Simulation summary

DFT (r2SCAN) run on ZnS (space group Imm2) finished: density = 4.141 g/cm³, mean distance to the nearest neighbour = 2.332 Å, mean distance from S to its 4 nearest neighbours = 2.332 Å [measured: ZnS (wurtzite 2H, P63mc): density = 4.09 g/cm³ (X-ray density)]
DFT (r2SCAN) run on NiAg (space group P-6m2), (11-20) surface, 4.0 Å film finished: work function = 4.37 eV
MACE-MPA-0+D3(BJ) (machine-learned potential) run on PtO2 (space group P63mc), sheet, 5 layers finished: cleavage energy = 0.78 J/m²
DFT (PBE) run on FeSi-type RuSi, Sb replacing Si (SbSi), 1 in 16 finished: lattice constant a = 4.772 Å, mean distance from the doped site to its 13 nearest neighbours = 2.822 Å, change in volume per atom = 2.409 %
DFT (PBE) run on NbZrN₂ (space group P6̄m2), (112̄0) surface plane, 7.7 Å film finished: density of states within about 0.2 eV of the Fermi level = 0.656 states/eV per atom
DFT (PBE) run on Sn₃SiGe₂O₁₂ (space group P2) finished: volume = 17.0 Å³ per atom
rev-vdW-DF2 run on BN (space group P-6m2), sheet, 3 layers finished: electron affinity = 1.54 eV [measured: BN (cubic, F-43m): electron affinity = -0.3 eV]
DFT (PBE) run on V₂BiLuO₈ (space group I4̄) finished: energy of formation = -2.49 eV per atom
MACE-MPA-0 (machine-learned potential) run on InBi₂SbTe₆, Pb replacing Bi (PbBi) (site 2 of 2) in a sheet, 1 in 4 finished: substitution energy = -0.02 eV
PBE+D3(BJ) run on O1-NiO₂ (space group P3̄m1), neutral O vacancy defect (VO), 27-atom cell, Ni-rich finished: defect formation energy = 0.59 eV
DFT (LDA) run on AlGaIn₂Sb₄ (space group Pm) finished: theoretical gap between filled and empty levels = 0.000 eV
DFT (r2SCAN) run on W₂GaCuO₈ (space group P2), N replacing O (NO) (site 3 of 4), 6.25% N finished: net spin moment of the cell = 1 μB, largest spin moment on one atom = 0.462 μB
PET-OMat-S (machine-learned potential) run on TiVO4 (space group P-421m) finished: volume = 10.5 Å³ per atom
PBE+D3(BJ) run on demicheleite-(Br) (BiSBr) (space group Pnma), Cd replacing Bi (CdBi), 1 in 8 finished: lattice constant a = 8.266 Å, lattice constant b = 4.055 Å, lattice constant c = 9.545 Å, mean distance from the doped site to its 5 nearest neighbours = 2.759 Å, change in volume per atom = -0.687 %
DFT (PBE) run on Ti2CN (space group R-3m) (remark: doubtful: it includes the strain energy of another functional's geometry) finished: energy of formation = -1.35 eV per atom
DFT (PBEsol) run on AuZr₄P (space group P4/mcc) finished: elastic constant C33 = 198.3 GPa, elastic constant C44 = 78.61 GPa
DFT (PBEsol) run on chalcopyrite InCuS₂ (space group I4̄2d), (110) surface plane, 7.8 Å film finished: surface energy = 0.50 J/m²
DFT (LDA) run on SnSiO₄ (space group Pc), Sb replacing Si (SbSi), 1 in 4 finished: lattice constant a = 5.468 Å, lattice constant b = 8.490 Å, lattice constant c = 4.092 Å, mean distance from the doped site to its 4 nearest neighbours = 1.916 Å, change in volume per atom = 3.991 %
SCAN run on Al₂GaInO₆ (space group Cm) (remark: doubtful: it includes the strain energy of another functional's geometry) finished: energy of formation = -2.53 eV per atom
DFT (LDA) run on zincblende SnC, (110) surface plane, 9.0 Å film, hydrogen-capped finished: ionization potential = 4.69 eV
DFT (r2SCAN) run on TaZr₂C₃ (space group P3̄m1), (101̄0) surface plane, 11.2 Å film finished: density of states within about 0.2 eV of the Fermi level = 0.323 states/eV per atom
HSE06@PBE run on In2SeS (space group P-3m1), sheet, 1 layer (remark: doubtful) finished: ionization potential = 6.57 eV
DFT (r2SCAN) run on SnGeSi₂O₈ (space group Immm), neutral O vacancy defect (VO) (next to 1 Ge, 1 Si and 1 Sn), 36-atom cell, from the pure elements finished: defect formation energy = 4.48 eV
PET-OMat-S+D3(BJ) (machine-learned potential) run on Cd2TeSe (space group P-4m2) finished: highest zone-centre vibration of the computed cell = 173.3 cm⁻¹, energy of mixing from CdTe and CdSe in the F-43m structure = 11.27 meV/atom
DFT (PBEsol) run on C54 TiSi2 (space group Fddd) finished: lattice constant a = 4.762 Å, lattice constant b = 8.182 Å, lattice constant c = 8.496 Å, density = 4.175 g/cm³, mean distance to the nearest neighbour = 2.523 Å, shortest distance between two atoms = 2.516 Å [measured: a = 4.8, b = 8.268, c = 8.552 Å (diffraction, on the paper's own axes), density = 4.15 g/cm³ (orthorhombic, theoretical density)]
DFT (PBEsol) run on GaSb (space group I4̄m2), (100) surface plane, 21.8 Å film finished: theoretical band gap = 0.00 eV [measured: bulk GaSb (zincblende, F-43m): band gap = 0.73 eV (300 K)]
DFT (PBE) run on AuLi₃ (space group Fm3̄m), (110) surface plane, 8.8 Å film finished: density of states within about 0.2 eV of the Fermi level = 0.390 states/eV per atom
DFT (PBE) run on BaS₂ (space group C2/c), neutral S vacancy defect (VS), 24-atom cell, S-rich finished: defect formation energy = 0.77 eV
DFT (PBEsol) run on AlInSb₂ (space group I4̄2d), Sn replacing Sb (SnSb), 1 in 16 finished: substitution energy = 0.79 eV
DFT (PBEsol) run on Mg3Zn3TeSe5 (space group P31m) finished: energy of formation = -0.88 eV per atom
HSE06@PBE run on InGaAlP3 (space group P3m1), (11-20) surface, 6.0 Å film finished: ionization potential = 5.93 eV
PBE0@PBE run on vacancy-ordered double perovskite Cs₂TeI₆, (111) surface plane, 20.1 Å film finished: theoretical smallest direct gap = 2.755 eV